DFT results

We ran PET-OMAD-S (machine-learned potential) on ZnHgTe2 (P3m1) (remark: without LO-TO splitting) and found that its ω_max(Γ) is 182 cm^-1.
When zinc-blende ZnSe (F-43m) is calculated with r²SCAN (remark: without LO-TO splitting), the ω_max(Γ) is 204 cm^-1. Measurements on it find a highest zone-centre phonon of 205 cm⁻¹ (zinc blende, powder, 300 K, Raman scattering).